At the M06-2X level, C5H10N2O6 (P21) (at 8 GPa) shows a theoretical direct gap E_g,dir of 9.574 eV.

According to HSE06, orthorhombic BaTiO3 (strained +5.4% in shear between [001] and [010]) has a theoretical direct gap E_g,dir of 4.067 eV, a ΔE vs. the undeformed cell of 1.703 meV/atom and a shear stress τ of 0.779 GPa. In the lab, unstrained BaTiO3 (tetragonal, P4mm) shows a smallest direct gap of 3.05 eV (single crystal, 298 K, from k^2 extrapolation, optical absorption edge).

According to evGW0@r²SCAN, tetragonal BaWO4 (uniaxially strained by -1.2% along [001]) has a theoretical direct gap E_g,dir of 7.526 eV.

At the HSE06 level, CuGaSnSe4 (I-4, No. 82) (biaxially strained by -1% in the (001) plane) shows a theoretical direct gap E_g,dir of 1.566 eV, a ΔE vs. the undeformed cell of 0.958 meV/atom and an average in-plane normal stress (+ tensile, − compressive) of -0.526 GPa.

At the GLLB-SC level, Rb2InGaAs2O (Cm, No. 8) shows a theoretical direct gap E_g,dir of 2.002 eV.

According to HSE06+D3(BJ), SiSe2 (P-3m1, No. 164) has a theoretical direct gap E_g,dir of 1.867 eV and a median optical transition energy of 5.939 eV.

According to GW (G₀W₀@r²SCAN), C4H5NO4S (P-1, No. 2) ((100) plane strained biaxially by +2%, remaining dimensions unchanged) has a theoretical direct gap E_g,dir of 6.807 eV.

According to r²SCAN+D3(BJ), HfSn4S8Se2 (C2/m, No. 12) (biaxially strained by -3% in the (001) plane) has a theoretical direct gap E_g,dir of 1.272 eV.

At the HSEsol level, C6H18N8O6S2 (P-1, No. 2) (biaxially strained by -2.4% in the (001) plane) shows a theoretical direct gap E_g,dir of 4.194 eV.

According to evGW0@r²SCAN, CSe2 (P42/mnm, No. 136) has a theoretical direct gap E_g,dir of 4.779 eV.

According to PBEsol+D3(BJ), In5Ga3Se7S (P3m1) (at 2 GPa) has a theoretical direct gap E_g,dir of 0.446 eV.

At the GW (G₀W₀@r²SCAN) level, HfZr2GeO8 (I4/mmm, No. 139) shows a theoretical direct gap E_g,dir of 0.963 eV and a median optical transition energy of 9.145 eV.

At the HSE06 level, Ag2SiSe3 (Cc, No. 9) (P = 3 GPa) shows a theoretical direct gap E_g,dir of 2.303 eV.

At the HSE06+D3 level, C2H6Hg (P21/c) (+1.12% shear strain between [001] and [010]) shows a theoretical direct gap E_g,dir of 5.349 eV, a ΔE vs. the undeformed cell of 0.012 meV/atom and a shear stress τ of 0.058 GPa.

At the revM11 level, Sn4S3Te (Cmmm) (remark: doubtful) shows a theoretical direct gap E_g,dir of 3.289 eV.

According to TPSSh, YSc4InN6 (P3m1, No. 156) has a theoretical direct gap E_g,dir of 1.881 eV.

At the LDA level, Sr2CaCl6 (Immm) shows a theoretical direct gap E_g,dir of 4.920 eV.

At the HSE06 level, tetragonal Zn3P2 ((001) plane strained biaxially by -3%, remaining dimensions unchanged) shows a theoretical direct gap E_g,dir of 1.091 eV, a ΔE vs. the undeformed cell of 19.90 meV/atom and an average in-plane normal stress (+ tensile, − compressive) of -5.683 GPa. Measurements on unstrained Zn3P2 (P42/nmc) find a band gap of 1.5 eV.

According to GW (G₀W₀@PBE), SnGe3O8 (C2/m) has a theoretical direct gap E_g,dir of 3.175 eV.

At the r2SCAN level, Na4ZnP2 (R-3m, No. 166) shows a theoretical direct gap E_g,dir of 1.508 eV.

At the r2SCAN level, Cd2Mg4Se3Te3 (P3m1) shows a theoretical direct gap E_g,dir of 1.218 eV.

According to r²SCAN0, Al2Se3S2 (Cm) (+2% uniaxial strain along [010]) has a theoretical direct gap E_g,dir of 3.889 eV.

At the GW (G₀W₀@r²SCAN) level, Ga3Al3Sb2PAs3 (Cm, No. 8) (uniaxially strained by -3% along [100]) shows a theoretical direct gap E_g,dir of 1.831 eV.

At the r²SCAN+rVV10 level, Ne (Fm-3m) shows a theoretical direct gap E_g,dir of 13.46 eV. In the lab, Ne (Fm-3m) shows a band gap of 21.58 eV (at an unstated temperature, by optical transmission, on a film).